DFT results

| Crystal | Space group | System | expt. | Method | Cell volume per atom [Å^3/atom] |
|---|---|---|---|---|---|
| tetragonal strontium hydride bromide | P4/nmm | - | volume 21.99 Å³/atom (diffraction) | rev-vdW-DF2 | 21.7 |
| hcp titanium | - | at 9 GPa | Ti (P63/mmc) at ambient pressure: volume 17.66 Å³/atom (diffraction) | MEAM (force field) | 16.4 |
| orthorhombic AuAgS | Cmcm | - | - | PET-OMAD-S (machine-learned potential) | 19.8 |
| AlBAs2 | P-4m2 | - | - | PET-OMAD-S (machine-learned potential) | 18.0 |
| rock-salt hafnium nitride | - | at 4.5 GPa | HfN (Fm-3m) at ambient pressure: volume 11.53 Å³/atom (diffraction) | SevenNet-0 (machine-learned potential) | 11.5 |
| tetragonal K₄TeSe | P4/mmm | - | - | LDA | 37.8 |
| K2S | Fm-3m | - | volume 33.65 Å³/atom (diffraction) | PBEsol | 33.0 |
| antifluorite lithium telluride | Fm3̄m | - | volume 22.93 Å³/atom (diffraction) | PBE | 23.1 |
| trigonal Ga₃N₂P | P3m1 | - | - | r2SCAN | 14.1 |
| tetragonal Cu₂CaSi₂ | I4/mmm | - | volume 16.32 Å³/atom (diffraction) | PET-OMAD-S (machine-learned potential) | 15.7 |
| tetragonal NiZr₂ | I4/mcm | - | volume 18.47 Å³/atom (diffraction) | PET-OMAD-S (machine-learned potential) | 17.7 |
| γ-zirconium monohydride | - | - | volume 13.01 Å³/atom (diffraction) | PBEsol | 12.7 |
| Cs3BrCl2 | P-3m1 | - | - | PET-OMAD-S (machine-learned potential) | 35.1 |
| rock-salt cesium hydride | Fm3̄m | - | volume 32.40 Å³/atom (diffraction) | rSCAN | 32.2 |
| rock-salt sodium chloride | Fm3̄m | - | volume 22.43 Å³/atom (298 K, diffraction) | PET-MAD-S 1.6 (machine-learned potential) | 22.0 |
| berndtite (tin disulfide) | P3̄m1 | at 6 GPa | - | PBE+D3(BJ) | 19.9 |
| rock-salt ZrC | Fm-3m | at 4 GPa | ZrC (Fm-3m) at ambient pressure: volume 12.98 Å³/atom (298 K, diffraction) | PBE | 12.8 |
| orthorhombic Al₃P₂Sb | Imm2 | - | - | LDA | 22.5 |
| tetragonal Al₂PSb | P4̄m2 | - | - | PET-OMAD-S (machine-learned potential) | 24.4 |
| trigonal HgCdS₂ | P3m1 | at 6 GPa | - | Stillinger-Weber (force field) | 23.0 |
| vacancy-ordered double perovskite rubidium hexachloroplatinate | - | - | volume 26.81 Å³/atom (diffraction) | PBEsol | 26.7 |
| fluorite-type purple plague | - | - | volume 18.00 Å³/atom (diffraction) | r2SCAN | 18.1 |
| 2H-SiC | P63mc | +1% biaxial strain in the (10-10) plane | unstrained SiC (P63mc): volume 10.34 Å³/atom (diffraction) | r2SCAN+rVV10 | 10.5 |
| hexagonal Cu₂La | P6/mmm | at 2.5 GPa | Cu2La (P6/mmm) at ambient pressure: volume 20.81 Å³/atom (diffraction) | LDA | 18.6 |
| α-magnesium | - | at 0.5 GPa | Mg (P63/mmc) at ambient pressure: volume 23.24 Å³/atom (diffraction) | MEAM (force field) | 22.9 |
| HfZrCO | P4/mmm | - | - | r2SCAN | 12.3 |
| rutile tin dioxide | - | biaxially strained by +1.5% in the (001) plane | unstrained SnO2 (P42/mnm): volume 11.92 Å³/atom (diffraction) | revPBE+D3(BJ) | 13.0 |
| defect chalcopyrite mercury thiogallate | - | - | volume 22.21 Å³/atom (diffraction) | LDA | 21.4 |
| zinc-blende ZnSe | F-43m | - | volume 22.76 Å³/atom (diffraction) | PBE+D3(BJ) | 22.9 |
| CsAu | Pm-3m | -1.2% biaxial strain in the (110) plane | unstrained CsAu (Pm-3m): volume 38.71 Å³/atom (diffraction) | SevenNet-0 (machine-learned potential) | 41.2 |
| YNiSb | F-43m | - | volume 20.96 Å³/atom (diffraction) | LDA | 20.0 |
| Cu2ScGaO4 | R-3m | 1 + 1 superlattice | - | MACE-MPA-0 (machine-learned potential) | 12.4 |